Computed values

compound, space group, case, method, remark, result, lab value
hexagonal BiF₃, #194, -, PET-MAD-S 1.6+D3(BJ) (machine-learned potential), -, volume per atom 12.8 Å^3/atom, "BiF3 (Fm-3m): volume = 12.10 Å³/atom (295 K, diffraction)"
hcp W, -, -, PET-OMat-S (machine-learned potential), without LO-TO splitting, highest-frequency Γ mode without LO–TO splitting 198 1/cm, -
Pb3C2Ge, P3m1, -, rev-vdW-DF2, -, theoretical density 8.663 g/cc; avg. NN distance rNN 2.399 Å; lattice constant a 3.710 Å; cell parameter along the c axis 23.10 Å; avg. 1NN shell distance (Pb site) 2.301 Å, -
monoclinic Ba₂LaNbO₆, #12, +1% biaxial strain parallel to (100), DFT (PBE), -, effective mass of electrons 0.86 m0, -
orthorhombic Na₉Ga₄, #63, "biaxially strained by +3% in the (001) plane, cell otherwise fixed", DFT-LDA, doubtful, density of states N(E) averaged over approximately EF ± 0.4 eV 0.393 states/eV per atom, -
tetragonal TiVFe₂, #123, uniaxially strained by +1.2% along [001], DFT (PBEsol), -, magnetization M 0.17 μ_B/atom, -
tetragonal BaNbO₂S, #123, -, DFT-LDA, -, density of states N(E) averaged over approximately EF ± 0.2 eV 0.263 states/eV per atom; VRH shear modulus G 73.33 GPa; Young's modulus (Voigt–Reuss–Hill average) 188.6 GPa; second-order elastic constant C11 298.1 GPa; second-order elastic constant C12 153.3 GPa; second-order elastic constant C13 47.92 GPa, -
tetragonal LiAlSi₂N₄, #82, -, PET-OMAD-S+D3(BJ) (machine-learned potential), -, second-order elastic constant C44 178.3 GPa; Poisson's ratio (Voigt–Reuss–Hill average) 0.245; polycrystalline longitudinal elastic wave velocity vl 10.40 km/s; aggregate shear-wave velocity VS 6.040 km/s; θD from elastic constants 943.2 K, -
orthorhombic Li₂CrO₄, #63, -, r2SCAN meta-GGA, -, lowest optical-branch frequency at the BZ center (negative for an imaginary mode) 97.55 1/cm, -
willemite-II Si₃N₄, -, +1.12% shear deformation between [001] and [110], DFT (PBE), -, calculated Eg^dir 4.136 eV, "unstrained Si3N4 (γ, spinel, Fd-3m): band gap = 5.05 eV (direct)"
face-centered cubic Zr, -, -, DFT (PBEsol), -, volume per atom 22.7 Å^3/atom, Zr (Im-3m): volume = 23.72 Å³/atom (diffraction)
monoclinic Cd₄S₂SeTe, #6, -, r2SCAN+rVV10, -, theoretical density 6.416 g/cc; avg. NN distance rNN 2.679 Å; lattice constant a 3.946 Å; lattice constant b 3.945 Å; cell parameter along the c axis 11.98 Å; angle between the a and c axes of the conventional cell 90.00 °, -
SrZrNi2Ga2, Imm2, at 0.5 GPa, DFT (PBE), -, lattice constant a 3.895 Å; lattice constant b 8.023 Å; cell parameter along the c axis 7.328 Å; theoretical density 6.319 g/cc; avg. NN distance rNN 2.592 Å, -
cubic MoCoSi, #216, -3% biaxial strain parallel to (001), revPBE, -, magnetization M 0.23 μ_B/atom, -
tetragonal LiNiO₂, #123, -, DFT (PBEsol), -, calculated band gap Eg 0.00 eV, LiNiO2 (R-3m): band gap = 0.4 eV (powder)
RbAu2Br3, Cmcm, on the lattice of CsAu2Br3, DFT-LDA, -, calculated band gap Eg 1.29 eV, -
AuCuHgI4, P222, -, HSEsol, -, calculated Eg^dir 1.309 eV, -
monoclinic ZrSi₅N₈, #6, -0.8% biaxial strain parallel to (100), DFT (PBE), -, volume per atom 11.6 Å^3/atom, -
rhombohedral EuSrNF, #160, -, DFT (PBEsol), -, theoretical density 6.465 g/cc; avg. NN distance rNN 2.525 Å; lattice constant a 3.646 Å; cell parameter along the c axis 18.25 Å; average nearest-neighbor distance at the 3-coordinate Eu site 2.442 Å, -
calcite-type FeBO₃, #167, uniaxially strained by +0.8% along [0001], DFT (PBEsol), not the ground state, calculated band gap Eg 0.00 eV, -
tetragonal MgGeO₂, #99, -, DFT-LDA, doubtful; without LO-TO splitting, highest-frequency Γ mode without LO–TO splitting 656 1/cm, -
tetragonal Ag₄OI₂, #139, -, r2SCAN meta-GGA, doubtful: it includes the strain energy of another functional's geometry, ΔHf -0.24 eV atom⁻¹, -
orthorhombic TaVRe, #74, uniaxially strained by +1% along [001], DFT (PBEsol), -, lattice constant a 5.008 Å; lattice constant b 5.128 Å; cell parameter along the c axis 7.184 Å; theoretical density 15.05 g/cc; avg. NN distance rNN 2.666 Å; shortest Re nearest-neighbour distance 2.537 Å, -
monoclinic La₃LuO₆, #6, -, DFT (PBE), -, volume per atom 16.0 Å^3/atom, -
trigonal Co₂IrSi₆, #164, -, PET-OMat-S (machine-learned potential), -, lowest optical-branch frequency at the BZ center (negative for an imaginary mode) 83.72 1/cm, -
cubic ScPb₂TaO₆, #225, -, DFT (PBEsol), -, ΔHf -2.39 eV atom⁻¹, -
zinc-blende ZnS, -, -, revPBE, -, volume per atom 20.6 Å^3/atom, volume = 20.51 Å³/atom (diffraction)
rhombohedral InGa₂AlSe₆, #146, "biaxially strained by +1.6% in the (0001) plane, cell otherwise fixed", DFT (PBEsol), -, E(ε) − E(0) 5.950 meV atom⁻¹; mean in-plane stress σ∥ (positive = tensile) 2.628 GPa, -
Sc2O3, P-3m1, -, PBE0, -, calculated band gap Eg 5.98 eV, "Sc2O3 (cubic, Ia-3): band gap = 6.0 eV"
GaSBr, -, sheet, vdW-DF-cx, -, effective mass of electrons 0.63 m0, -
orthorhombic InAgO, #67, pressure: 9 GPa, DFT (PBEsol), -, density of states N(E) averaged over approximately EF ± 0.2 eV 0.109 states/eV per atom, -
monoclinic Sc₅InN₆, #10, uniaxially strained by +2% along [010], DFT (PBE), without LO-TO splitting, highest-frequency Γ mode without LO–TO splitting 615 1/cm, -